First-principles data

* Zr$_{3}$Tl in Pm-3n: DFT (LDA) lowest zone-centre optic mode frequency (negative when imaginary) 76.19 1/cm
* CdZnO2 in P3m1: DFT-PBEsol volume per atom 13.9 A^3/atom
* Cu$_{2}$ZnSnO$_{4}$ in P-3m1, (0001) plane strained biaxially by +2.25%, remaining dimensions unchanged: DFT-PBEsol spin polarization near the Fermi level -45.34 %, maximum local spin moment 0.174 Bohr magnetons, E(ε) − E(0) 7.652 meV atom⁻¹, ⟨σ$_{∥}$⟩ (tension positive) 4.239 GPa
* SnGe$_{2}$Si$_{3}$N$_{8}$ in C2/m: DFT (LDA) hole eff. mass (directional harmonic avg.) 0.644 mₑ
* Mo2SSeTe2 in P3m1, +1% biaxial strain in the (0001) plane: r²SCAN+rVV10 volume per atom 22.6 A^3/atom
* TiGe in I-4m2: DFT-PBEsol calculated density 6.045 g/cm3, average nearest-neighbor distance 2.537 Å, a 4.881 Å, c lattice constant 2.779 Å, average of the 6 shortest interatomic distances from the Ti site 2.618 Å; vs measured: TiGe (orthorhombic, Pmm2): density = 5.86 g/cm³
* Ge$_{3}$Sb$_{2}$S$_{3}$Te$_{3}$ in Cm, -1.5% biaxial strain parallel to (100): DFT-PBEsol volume per atom 25.3 A^3/atom
* HgGaSe$_{2}$, atomically thin sheet: DFT-PBEsol (remark: doubtful) workfunction 5.90 eV
* 3R-WS2 in R3m, +2% biaxial strain in the (10-10) plane, other dimensions held: PBE+D3(BJ) (remark: without LO-TO splitting) top zone-centre optical mode 426 1/cm; vs measured: WS2 (P63/mmc): highest zone-centre phonon = 438 cm⁻¹ (at 300 K, by infrared reflectance, on a pressed pellet)
* Sn$_{3}$Ge$_{5}$ in P3m1, +2.25% axial strain in the [11-20] direction: MACE-MPA-0 (machine-learned potential) E(ε) − E(0) 2.416 meV atom⁻¹, σ$_{uniaxial}$ (tensile > 0) 1.217 GPa
* MnFePtNi$_{9}$ in P4mm, -0.8% biaxial strain parallel to (110): DFT-PBEsol theoretical band gap 0.00 eV
* K$_{2}$PtSeS in Pmmm, (001) plane strained biaxially by -2.4%, remaining dimensions unchanged: DFT (LDA) E(ε) − E(0) 11.88 meV atom⁻¹, ⟨σ$_{∥}$⟩ (tension positive) -3.417 GPa
* Ge$_{2}$ZrSnO$_{6}$ in P4/mmm: DFT-PBE Hill shear modulus 67.86 GPa, E$_{Hill}$ 177.8 GPa, c$_{11}$ 244.9 GPa, c$_{12}$ 142.6 GPa, c$_{13}$ 85.76 GPa
* ZrWC2 in R-3m: DFT (LDA) a 3.150 Å, c lattice constant 15.48 Å, calculated density 11.20 g/cm3, average nearest-neighbor distance 2.204 Å
* SnS$_{2}$, atomically thin sheet: DFT (LDA) IP 6.83 eV
* Pd2GeSi in Pmn21: DFT-PBE enthalpy of formation -0.49 eV per atom